Within HSE06, monoclinic K$_{2}$S$_{3}$Th (C2/m) is found to have a calculated band-gap energy of 3.96 eV.
cubic As$_{4}$Ni$_{8}$Pd$_{3}$ (Fm-3m) was studied in r2SCAN, where its plasma frequency anisotropy ω$_{p}$,mid/ω$_{p}$,max along the principal axes equals 1, its flat-surface solar absorptance equals 42 %, its visible light transmittance of a film 10 nm thick equals 27 %, its −ε$_{1}$/ε$_{2}$ at 633 nm equals 0.15, its spectral reflectance at 633 nm equals 55 % and its ΔR between polarizations at 633 nm equals 0 points.
Within optB86b-vdW, rhombohedral Bi$_{2}$GeTe$_{4}$ (R-3m) is found to have a calculated band-gap energy of 0.52 eV. In experiments on Bi2GeTe4 (R-3m), the band gap is 0.2 eV.
Sr2SbH (P4/mmm) (donors: 5, acceptors: 5, bias: 0.3, permittivity: 16.5) was studied in Kwant, on bands from HSE06 with spin-orbit coupling (remark: for an indirect gap, without phonons, with a chosen permittivity of 16.5), where its tunneling current density at 0.3 V reverse bias equals 1.52 log₁₀ of A/cm².
Within HSEsol, orthorhombic CsHgPrSe$_{3}$ (Cmcm) (remark: 4f levels left out) is found to have a calculated minimum direct energy gap of 2.19 eV and a calculated band-gap energy (incl. SOC) of 2.08 eV.
cubic HgMg$_{3}$Te$_{4}$ (P-43m) was studied in AMSET without the carriers' screening of phonons (r2SCAN's bands fitted to HSE06's, with spin-orbit coupling), where its AMSET hole drift mobility at T = 900 K equals 6 cm²/Vs, its maximum p-type power factor at 900 K from AMSET equals 9.2 μW/(cm K²), its thermoelectric power from AMSET for 10¹⁹ holes/cm³ at 900 K equals 479 uV/K, its ZT_max (p-type, T = 900 K, κ$_{ph}$ assumed) equals 0.59, its hole mobility μ$_{h}$ at 900 K along the second-highest-mobility axis (AMSET) equals 6 cm²/Vs and its intrinsic hole–polar-phonon scattering rate at 900 K equals 341.4 per ps.
Within HSE06, rhombohedral Al$_{2}$S$_{5}$SeZn$_{3}$ (R3) is found to have a calculated minimum direct energy gap of 3.42 eV, a calculated band-gap energy (incl. SOC) of 3.34 eV, a calculated density of 3.42 g/cc and an E$_{compound}$ − E$_{competing}$ phases of 34 meV/atom.
Within r2SCAN+rVV10, the (111) surface of Th2Hg (I4/mcm) is found to have an E$_{vac}$ − E$_{F}$ of 3.41 eV.